Simulation summary

Task: estimate the LDA result for Sn2HfTiO6 [Fm-3m] (on the lattice of Pb2HfTiO6).
Answer: theoretical smallest direct gap 1.744 eV

Task: estimate the PBE result for CsLuS2 [R-3m].
Answer: lattice constant a 4.033 Å, lattice constant c 24.11 Å, density 5.457 g/cm³ and mean distance to the nearest neighbour 2.921 Å
Experimentally, it has a = 3.98, c = 23.91 Å.

Task: estimate the PBE result for rock-salt LaN [Fm-3m].
Answer: volume 19 Å³ per atom
When it is measured, the volume is 18.62 Å³/atom (diffraction).

Q: What does SevenNet-l3i5 (machine-learned potential) give for VSe [Cmcm] (remark: doubtful: it relaxed to a cell whose proportions differ from the given one's by over 8%)?
A: The volume is 18 Å³ per atom.
Experiment gives VSe (P63/mmc) a volume of 16.59 Å³/atom (diffraction).

Task: estimate the PET-OMAD-S (machine-learned potential) result for GST124 [R$\bar{3}$m] (+0.5% equibiaxial strain in (10$\bar{1}$0)).
Answer: energy relative to the unstrained cell 0.173 meV/atom and mean in-plane stress, positive in tension 0.207 GPa

Q: What does PBEsol give for pyrite-type germanium oxide?
A: The lattice constant a is 4.711 Å, the density is 6.648 g/cm³, the mean distance to the nearest neighbour is 1.925 Å, the shortest distance from Ge to its first shell of neighbours is 1.925 Å and the longest distance from Ge to its first shell of neighbours is 1.925 Å.
In the lab, GeO2 (amorphous, vitreous) shows a density of 3.637 g/cm³ (298 K).

Q: What does vdW-DF-cx give for In3AlP4 [Cm] (-0.8% uniaxial strain along [001])?
A: The energy relative to the unstrained cell is 0.441 meV/atom and the uniaxial stress, positive in tension is -0.715 GPa.

Task: estimate the PBE result for Sn3SiC4 [P-43m] (+1% biaxial strain in the (001) plane, other dimensions held).
Answer: hole mass (harmonic mean over directions) 0.503 m_e

Task: estimate the optB88-vdW result for B$_2$MnP$_2$Rh [Pm].
Answer: magnetic moment 0.3 μB per atom

Task: estimate the vdW-DF-cx result for CdI2-type platinum diselenide (-2.4% [1$\bar{1}$00] uniaxial strain).
Answer: density of states within about 0.2 eV of the Fermi level 0.250 states/eV per atom

Q: What does HSE06@PBE give for NbReS$_8$W$_2$ [Pmm2] (+0.8% [001] uniaxial strain)?
A: The theoretical smallest direct gap is 1.743 eV.

Q: What does PBEsol give for InLu$_2$N$_4$Sc [I$\bar{4}$m2] (-1.5% equibiaxial strain in (110))?
A: The strain normal to the (110) plane is 0.894 %.